DFT results

| Crystal | Space group | Case | Functional | Remark | Result | experiment |
|---|---|---|---|---|---|---|
| C4 Mo1 Ta3 | R-3m, no. 166 | - | GGA-PBEsol | - | lowest optical phonon at the zone centre (negative if imaginary) 86.44 cm⁻¹ | - |
| CdMgZn3O5 | P1 | -1.2% uniaxial strain along [010] | r²SCAN | - | theoretical smallest direct gap 1.248 eV | - |
| Ba1 O6 Pb2 Ti1 | P4mm, no. 99 | - | MACE-MPA-0 (machine-learned potential) | without LO-TO splitting | top optical phonon 765 cm⁻¹ | - |
| Ca2 O4 Pt1 | Cmmm, no. 65 | at 12 GPa | vdW-DF2 | - | theoretical smallest direct gap 1.844 eV | - |
| Ge1 O6 Ta1 Y1 | P-31c, no. 163 | - | SevenNet-l3i5 (machine-learned potential) | - | energy of formation -2.67 eV per atom | - |
| Nb4Mo3Co2 | P-3m1 | - | PET-OMat-S (machine-learned potential) | without LO-TO splitting | top optical phonon 229 cm⁻¹ | - |
| ordered Sn0.5Ge0.5Te2 | - | nanosheet | HSE | - | theoretical band gap 0.00 eV | - |
| C22 I14 | C2/m, no. 12 | - | r²SCAN+rVV10 | doubtful | hole mass (harmonic mean over directions) 1.297 m_e | - |
| Ge1 S2 Sb2 Te2 | Pmm2, no. 25 | - | GGA-PBEsol | - | volume 27.8 Å³ per atom | - |
| Ca2 Ir4 Si3 Ta1 | P-4m2, no. 115 | - | r²SCAN | - | theoretical band gap 0.00 eV | - |
| Cl1 I1 Sn1 | Pnma, no. 62 | -1% uniaxial strain along [010] | r²SCAN+rVV10 | - | volume 31.6 Å³ per atom | - |
| Cd1 Hg1 Pb2 Se4 | P3m1, no. 156 | - | r²SCAN | - | volume 33.8 Å³ per atom | - |
| Al4 Cu1 Ru1 | C2/m, no. 12 | +3% uniaxial strain along [100], other dimensions held | r²SCAN | - | density of states within about 0.2 eV of the Fermi level 0.220 states/eV per atom; uniaxial stress, positive in tension 7.138 GPa | - |
| K2UO4 (potassium uranate) | I4/mmm, no. 139 | - | r²SCAN | - | theoretical band gap 2.24 eV | - |
| thiourea phase I (CH4N2S) | - | - | HSE06+D3 | - | lattice constant a 8.454 Å; lattice constant b 5.492 Å; lattice constant c 7.511 Å; density 1.450 g/cm³; mean distance to the nearest neighbour 1.139 Å; shortest distance from N to its first shell of neighbours 1.010 Å | a = 8.519 Å (123 K, diffraction, on the paper's own axes) |
| Cd4 S3 Te2 Zn1 | Cm, no. 8 | - | MACE-MPA-0 (machine-learned potential) | - | volume 28.7 Å³ per atom | - |